Computed values

Compound	Space group	Case	measured	Functional	Remark	Result
gray tin (Sn)	-	biaxial ε∥ = -1%, (001) plane	unstrained Sn (I41/amd): shear modulus 17.2 GPa, Young's modulus 44.3 GPa (298 K), longitudinal speed of sound 3.32 km/s (polycrystal, 295 K), transverse speed of sound 1.67 km/s (298 K); unstrained Sn (beta (white tin), I41/amd): Poisson's ratio 0.33	DFT-PBEsol	-	density of states within about 0.2 eV of the Fermi level 0.065 states/eV per atom; shear modulus (Hill average) 21.89 GPa; Young's modulus (Hill average) 56.39 GPa; Poisson's ratio (Hill average) 0.288; longitudinal speed of sound in a polycrystal 3.585 km/s; transverse speed of sound in a polycrystal 1.957 km/s
B1 HfN	-	P = 5 GPa	HfN (Fm-3m) at ambient pressure: band gap 0 eV (a metal, no gap)	DFT-PBE	-	calculated band gap 0.00 eV
zincblende ZnS	-	biaxial ε∥ = +2%, (001) plane	unstrained ZnS (F-43m): volume 19.09 Å³/atom (diffraction)	DFT-PBE	-	volume 20.4 Å³/atom
2H-GaAgO2	-	-	GaAgO2 (α, delafossite, R-3m): band gap 2.38 eV	WC	-	calculated band gap 0.62 eV
CaF2	Fm-3m	+1.5% biaxial strain in the (001) plane	unstrained CaF2 (Fm-3m): smallest direct gap 12.1 eV (far-UV reflectance)	PBE0@PBE	-	calculated smallest direct gap 10.35 eV
CuBaSF	P4/nmm	-	-	DFT-PBEsol	-	volume 18.2 Å³/atom
PtBiSe	P213	-	-	DFT-PBEsol	without LO-TO splitting	highest zone-center phonon 177 cm-1
layered RhLiO2	R-3m	biaxial ε∥ = -2%, (0001) plane	-	DFT-PBEsol	-	shear modulus (Hill average) 52.38 GPa; Young's modulus (Hill average) 140.0 GPa; elastic constant C11 263.8 GPa; elastic constant C12 136.2 GPa; elastic constant C13 88.04 GPa
YAlN2	P3m1	at 1.5 GPa	-	PET-OMAD-S (machine-learned potential)	-	lowest optical phonon at the zone centre (negative if imaginary) 159.3 cm⁻¹; mean lattice thermal conductivity at 300 K 18.84 W/(m K); lattice thermal conductivity across the c axis at 300 K 20.84 W/(m K); lattice thermal conductivity along the c axis at 300 K 14.83 W/(m K); mean lattice thermal conductivity at 300 K with a single isotope of each element 18.84 W/(m K)
Nb2CAs MAX phase	-	-	-	DFT-PBE	-	density of states within about 0.2 eV of the Fermi level 0.372 states/eV per atom
omega-Ti	-	-0.5% [1-100] uniaxial strain	-	DFT-PBE	-	density of states within about 0.2 eV of the Fermi level 0.934 states/eV per atom; mean Fermi velocity 2.318 10⁵ m/s
GaInAg2Te4	I-4	-	-	DFT (LDA)	-	formation energy -0.22 eV/atom
GaScN2	P3m1	biaxial ε∥ = -1%, (0001) plane	-	DFT-r2SCAN	-	electron effective mass 0.23 m_e
diamond (C)	-	-	thermal conductivity 2000 W/(m K) (diamond, 293 K)	DFT-PBEsol	-	mean lattice thermal conductivity at 300 K 2374 W/(m K); mean lattice thermal conductivity at 300 K with a single isotope of each element 3279 W/(m K)
In2AlSb3	I-4m2	-	-	DFT-PBEsol	without LO-TO splitting	highest zone-center phonon 304 cm-1
GaAlN2	P3m1	-	-	PET-MAD-S 1.6+D3(BJ) (machine-learned potential)	-	volume 10.8 Å³/atom
Al2BAs3	I-4m2	-	-	HSE06@PBE	-	calculated band gap 1.50 eV
Al5RhMo2	P4/mmm	-	-	optB86b-vdW	-	formation energy -0.23 eV/atom
HgPb3F8	Pm-3m	-	-	DFT (LDA)	-	volume 15.5 Å³/atom
Au	Fm-3m	at 2 GPa	Au (Fm-3m) at ambient pressure: plasma energy 9 eV	DFT-r2SCAN	-	density of states within about 0.2 eV of the Fermi level 0.268 states/eV per atom; mean Fermi velocity 14.27 10⁵ m/s; Drude plasma energy (mean over directions) 9.195 eV; resistivity times mean free path, ρλ (mean over directions) 8.447 10⁻¹⁶ Ω m²
PtS	P42/mmc	at 5 GPa	-	PET-OMAD-S (machine-learned potential)	-	bulk modulus 152 GPa
zincblende GaAs	-	-0.5% [110] uniaxial strain	unstrained GaAs (zincblende, F-43m): density 5.36 g/cm³	DFT-PBEsol	-	density 5.302 g/cm³; mean distance to the nearest neighbour 2.449 Å; shortest distance from As to its first shell of neighbours 2.449 Å; longest distance from As to its first shell of neighbours 2.452 Å; mean transverse strain 0.110 %
InBP2	P3m1	constrained to the GaBP2 lattice	-	DFT-PBEsol	-	density of states within about 0.2 eV of the Fermi level 0.200 states/eV per atom; mean Fermi velocity 3.779 10⁵ m/s
RuAl	P-6m2	-	RuAl (Pm-3m): volume 13.39 Å³/atom (diffraction)	DFT-r2SCAN	-	volume 13.8 Å³/atom